Computed values

DFT-r2SCAN run on Au5Ge6Pd3Sn2Sr4 in Fmm2 finished: volume = 21.7 Å³/atom
DFT-r2SCAN run on SrC4O4 (strontium squarate) in I4_1/amd finished: formation energy = -1.30 eV/atom
rev-vdW-DF2 run on ClCoF in P2_1/m, spins up-down-up-down finished: mean distance to the nearest neighbour = 2.122 Å
DFT-PBEsol run on La2Se2HF in P-6m2 finished: calculated band gap = 1.63 eV
PBEsol+DMFT run on A15 IrV3 in Pm-3n finished: largest lasting moment of a d shell in the paramagnet = 0.140 μB, largest instantaneous moment of a d shell = 1.853 μB, mass enhancement of the quasiparticles = 1.227
PBEsol+D3 run on AuS2Cl in C2221, -0.5% uniaxial strain along [100] finished: calculated smallest direct gap = 1.323 eV
HISS+SOC run on Zr2PtNi3Si4 in P-4m2 finished: calculated band gap = 0.00 eV
OFR2 run on FePt in R-3m finished: density of states within about 0.2 eV of the Fermi level = 0.764 states/eV per atom, mean Fermi velocity = 4.522 10⁵ m/s, spin polarisation near the Fermi level = -53.17 %, largest spin moment on one atom = 2.939 μB [experiment: FePt (CuAuI type, P4/mmm): ordered moment 2.8 μB (for Fe, 300 K, ordered, moment parallel to c, neutron diffraction)]
DFT-r2SCAN run on IrTi3 in Immm finished: density = 8.949 g/cm³, mean distance to the nearest neighbour = 2.671 Å, lattice constant a = 3.075 Å, lattice constant b = 4.439 Å, lattice constant c = 9.131 Å, shortest distance from Ir to another atom = 2.662 Å
DFT-HSE06 run on HfN4Zr3 in C2/m finished: density of states within about 0.2 eV of the Fermi level = 0.249 states/eV per atom
rev-vdW-DF2 run on S (elemental sulfur) in C2/m finished: volume = 23.3 Å³/atom [experiment: S (Fddd): volume 25.32 Å³/atom (diffraction)]
DFT (LDA) run on GeO4Sn in C2 (remark: doubtful: it includes the strain energy of another functional's geometry) finished: formation energy = -1.66 eV/atom